Calculated properties

According to DFT-HSE06, Cd2In2Se5 [C2] has a calculated min. direct gap of 1.63 eV.
At the DFT-HSE06 level, Al4SnO8 [C2/m, #12] shows a calculated min. direct gap of 5.05 eV.
At the DFT-HSE06 level, Ba29MoO32 [Cmmm, #65] shows a calculated min. direct gap of 3.08 eV.
At the DFT-HSE06 level, TlGaTe2 [I4/mcm] shows a calculated min. direct gap of 0.90 eV and a calculated E_gap with SO coupling of 0.70 eV. In experiments on it, the band gap is 0.84 eV (thermal gap from electrical transport).
At the DFT-HSE06 level, CaLaBiHfO6 [R3] shows a calculated min. direct gap of 4.37 eV and a calculated E_gap with SO coupling of 3.81 eV.
At the DFT-HSE06 level, TmLuCl6 [C2] (remark: 4f levels left out) shows a calculated min. direct gap of 6.48 eV.
According to r²SCAN+U, spinel MnRh2O4 has a calculated min. direct gap of 1.31 eV.
At the DFT-HSE06 level, AgMgPO4·H2O [Pc, #7] shows a calculated min. direct gap of 4.08 eV, a calculated E_gap with SO coupling of 3.75 eV, a D_calc of 3.69 g/cm^3 and a formation energy with respect to competing phases of 15 meV/atom.
According to DFT-HSE06, Ga2GeO5 [C2/c, #15] has a calculated min. direct gap of 4.44 eV and a calculated E_gap with SO coupling of 4.39 eV.
At the DFT-HSE06 level, (H3O)LiSO4 [Pna21, #33] shows a calculated min. direct gap of 7.69 eV.
According to DFT-HSE06, Mg2HgZnS4 [I-42m, #121] has a calculated min. direct gap of 2.80 eV and a calculated E_gap with SO coupling of 2.78 eV.
According to DFT-HSE06, Na2NbO2(AsO4) [C2/c] has a calculated min. direct gap of 5.00 eV.
At the r²SCANh level, Ca6SnO8 [Fm-3m, #225] shows a calculated min. direct gap of 4.76 eV, a calculated E_gap with SO coupling of 4.75 eV, a D_calc of 3.77 g/cm^3 and a formation energy with respect to competing phases of 13 meV/atom.
At the DFT-HSE06 level, Ga2SbP [Pna21, #33] shows a calculated min. direct gap of 1.42 eV and a calculated E_gap with SO coupling of 1.29 eV.
At the r²SCAN+U+rVV10 level, Cu3PO4 [Pmn21] shows a calculated min. direct gap of 1.25 eV.
At the DFT-HSE06 level, MnSc14HfO24 [P-1] shows a calculated min. direct gap of 3.92 eV.
At the DFT-HSE06 level, BaCaSiO4 [P3, #143] shows a calculated min. direct gap of 6.38 eV.
According to DFT-HSE06, Nd2YMgO5Cl [P21/c, #14] (remark: 4f levels left out) has a calculated min. direct gap of 5.45 eV.
According to DFT-HSE06, Mg2NBr [Pna21, #33] has a calculated min. direct gap of 3.19 eV and a calculated E_gap with SO coupling of 3.16 eV.
According to DFT-HSE06, YSbCl3 [P-3] has a calculated min. direct gap of 1.46 eV.
At the DFT-HSE06 level, BiHgO2Cl [P21/m, #11] shows a calculated min. direct gap of 3.26 eV.
According to DFT-HSE06, NaAgSc2O4 [P2/m, #10] has a calculated min. direct gap of 4.57 eV.
At the DFT-HSE06 level, LiAl5Sb4Te2 [C2, #5] shows a calculated min. direct gap of 1.99 eV.
According to DFT-HSE06, Cs2MgSnS4 [C2] has a calculated min. direct gap of 3.72 eV.
According to DFT-HSE06, SnGeTeSe [Pmc21, #26] has a calculated min. direct gap of 0.82 eV.
At the DFT-HSE06 level, hafnium tungstate (HfW2O8) [C2/c, #15] shows a calculated min. direct gap of 4.80 eV.
At the DFT-HSE06 level, Th5N4H8 [R-3m] shows a calculated min. direct gap of 0.49 eV and a calculated E_gap with SO coupling of 0.32 eV.
According to DFT-HSE06, BaGeSiO5 [P21/m] has a calculated min. direct gap of 5.69 eV, a D_calc of 4.13 g/cm^3 and a formation energy with respect to competing phases of 22 meV/atom.
According to DFT-HSE06, Li2BaSnSe4 [I-42m] has a calculated min. direct gap of 2.62 eV and a calculated E_gap with SO coupling of 2.62 eV. In the lab, it shows a band gap of 2.18 eV (tetragonal) and a band gap of 2.18 eV (powder).
At the DFT-HSE06 level, Ba2Y2O5 [Pnma, #62] shows a calculated min. direct gap of 4.05 eV.
According to DFT-HSE06, BaCaBe4N4 [P4/nbm, #125] has a calculated min. direct gap of 2.75 eV.
At the r²SCAN+U+rVV10 level, MoSiO2(PO4) [C2/c, #15] shows a calculated min. direct gap of 3.63 eV and a calculated E_gap with SO coupling of 3.55 eV.